{"compound": "anti-ThCr2Si2-type BiEr2O2", "system": "external pressure of 12 GPa", "method": "rSCAN", "net moment [μB per atom]": 1.2}
{"compound": "tetragonal PbAl2SrO6", "space_group": "#123", "method": "PBEsol", "density of states within about 0.2 eV of the Fermi level [states/eV per atom]": 0.566}
{"compound": "monoclinic Ga8As5Sb3", "space_group": "#8", "system": "uniaxially strained by +1.5% along [001]", "method": "PET-OMAD-S (machine-learned potential)", "energy relative to the unstrained cell [meV/atom]": 1.458, "uniaxial stress, positive in tension [GPa]": 1.263}
{"compound": "monoclinic Sn5Ge3", "space_group": "#8", "system": "Cm-ordered, unlike-pair fraction 75%", "method": "PBEsol", "density of states within about 0.2 eV of the Fermi level [states/eV per atom]": 0.069}
{"compound": "trigonal ScAl2N3", "space_group": "#156", "system": "uniaxially strained by +1.5% along [1-100]", "method": "PET-MAD-S 1.6 (machine-learned potential)", "volume [Å³ per atom]": 12}
{"compound": "rhombohedral Ge9Si", "space_group": "#160", "method": "PBE+D3(BJ)", "remark": "doubtful: the gap is so narrow that the bands may be inverted", "mean electron mass [electron masses]": 0.02}
{"compound": "orthorhombic Ti3NbSi4", "space_group": "#47", "method": "PET-OMat-S (machine-learned potential)", "bulk modulus [GPa]": 138}
{"compound": "CuHf", "space_group": "Pm-3m", "method": "PET-OMat-S (machine-learned potential)", "shear modulus (Hill average) [GPa]": 29.14, "Young's modulus (Hill average) [GPa]": 81.06, "elastic constant C11 [GPa]": 143.1, "elastic constant C12 [GPa]": 114.3, "elastic constant C44 [GPa]": 46.49, "Poisson's ratio (Hill average)": 0.391}
{"compound": "rhombohedral MnCdTe2", "space_group": "#166", "method": "MACE-MPA-0 (machine-learned potential)", "elastic constant C44 [GPa]": 18.94, "highest zone-centre vibration of the computed cell [cm⁻¹]": 159.8, "Poisson's ratio (Hill average)": 0.324, "longitudinal speed of sound in a polycrystal [km/s]": 3.305, "transverse speed of sound in a polycrystal [km/s]": 1.686, "elastic Debye temperature [K]": 188.0}
{"compound": "rocksalt ScN", "space_group": "#225", "method": "PW91", "remark": "without LO-TO splitting", "top optical phonon [cm⁻¹]": 293, "experiment": "ScN (Fm-3m): highest zone-centre phonon 340.7 cm⁻¹ (film, spectroscopic ellipsometry)"}
{"compound": "orthorhombic AlIn3Sc2N6", "space_group": "#38", "system": "uniaxially strained by +1.5% along [010]", "method": "PET-MAD-S 1.6 (machine-learned potential)", "energy relative to the unstrained cell [meV/atom]": 1.934, "uniaxial stress, positive in tension [GPa]": 3.427}
{"compound": "hcp Zr", "system": "uniaxially strained by +2% along [11-20]", "method": "PBEsol", "density of states within about 0.2 eV of the Fermi level [states/eV per atom]": 1.044, "mean Fermi velocity [10⁵ m/s]": 3.282, "energy relative to the unstrained cell [meV/atom]": 2.148, "uniaxial stress, positive in tension [GPa]": 1.593}